{"compound": "ordered CdSn₀.₅Ge₀.₅O₃", "space_group": "#146", "system": "+1% isotropic strain within the (0001) plane", "method": "HSE06@PBE", "computed bandgap energy [eV]": 1.97}
{"compound": "Ga2AlN3", "space_group": "P3m1", "method": "GW (G0W0@PBE)", "computed bandgap energy [eV]": 3.82, "experimental value": "Ga2AlN3 (alloy, P63mc): band gap 4.09 eV (film, photoluminescence peak)"}
{"compound": "Sc₂RuBiO₆", "space_group": "#146", "system": "(0001) plane strained biaxially by +1.5%, remaining dimensions unchanged", "method": "GGA-PBE", "computed bandgap energy [eV]": 0.00}
{"compound": "LaYAl2O6", "space_group": "R32", "system": "+2.4% biaxial strain in the (0001) plane", "method": "PBE0@PBE", "computed bandgap energy [eV]": 7.32}
{"compound": "NaBBr₄", "space_group": "#63", "method": "PBE0", "computed bandgap energy [eV]": 6.19}
{"compound": "L10 NiCu", "method": "revPBE", "computed bandgap energy [eV]": 0.00}
{"compound": "ordered SrHf₀.₅Zr₀.₅O₃", "space_group": "#87", "method": "GGA-PBE", "computed bandgap energy [eV]": 3.74}
{"compound": "Na₃BN₂", "space_group": "#14", "system": "+1.6% isotropic strain within the (100) plane", "method": "AM05", "computed bandgap energy [eV]": 1.75}
{"compound": "ordered InSe₀.₇₅S₀.₂₅", "space_group": "#187", "method": "r2SCANh", "computed bandgap energy [eV]": 1.21}
{"compound": "PbHf3O4H6", "space_group": "Fm-3m", "system": "at 12 GPa", "method": "HSE06@PBE", "computed bandgap energy [eV]": 2.64}
{"compound": "Sn3PbGe4Si4", "space_group": "Cm", "system": "+0.5% uniaxial strain along [010]", "method": "rev-vdW-DF2", "computed bandgap energy [eV]": 0.00}
{"compound": "ordered Sn₀.₅Si₀.₅C", "space_group": "#186", "method": "GW (G0W0@PBE)", "computed bandgap energy [eV]": 2.20}
{"compound": "In2Ga2Sb3As", "space_group": "R3m", "method": "LAK", "remark": "doubtful: the gap is so narrow that the bands may be crossed or inverted", "computed bandgap energy [eV]": 0.12}
{"compound": "ordered Sn₀.₁₂₅Si₀.₈₇₅C", "space_group": "#8", "system": "+1% isotropic strain within the (001) plane", "method": "optB88-vdW", "computed bandgap energy [eV]": 1.13}
{"compound": "TiTaNb5N7", "space_group": "I4mm", "system": "at 2 GPa", "method": "GGA-PBEsol", "computed bandgap energy [eV]": 0.00}
{"compound": "SbAl₅PAs₅", "space_group": "#8", "method": "HSE06@PBE", "computed bandgap energy [eV]": 0.58}
{"compound": "ordered Ga₀.₂₅Al₀.₇₅P₀.₅As₀.₅", "space_group": "#6", "method": "GLLB-SC", "computed bandgap energy [eV]": 2.20}
{"compound": "defect chalcopyrite CdIn₂Te₄", "space_group": "#82", "method": "mBJ", "computed bandgap energy [eV]": 1.53, "experimental value": "band gap 1.15 eV (indirect)"}
{"compound": "BaSrZr2O6", "space_group": "Fm-3m", "method": "GGA-PBEsol", "computed bandgap energy [eV]": 3.22}
{"compound": "wurtzite InAs", "method": "r2SCAN+D3(BJ)-ATM", "computed bandgap energy [eV]": 0.20, "experimental value": "InAs (wurtzite, P63mc): band gap 0.48 eV (nanostructure, 10 K, polarized photocurrent spectroscopy)"}
{"compound": "orthorhombic-I HfO2", "space_group": "Pbca", "method": "GGA-PBE", "computed bandgap energy [eV]": 4.14, "experimental value": "HfO2 (phase not stated): band gap 5.6 eV"}
{"compound": "K5LiSe3", "space_group": "P-62m", "method": "r2SCANh", "computed bandgap energy [eV]": 2.33}
{"compound": "ordered LiCd₀.₅Zn₀.₅P", "space_group": "#160", "system": "-3% [11̄00] uniaxial strain", "method": "PBE+D3", "computed bandgap energy [eV]": 0.79}
{"compound": "TiSiO₄", "space_group": "#3", "system": "[010] axis strained by +2.25%, remaining dimensions unchanged", "method": "SCAN", "computed bandgap energy [eV]": 4.44}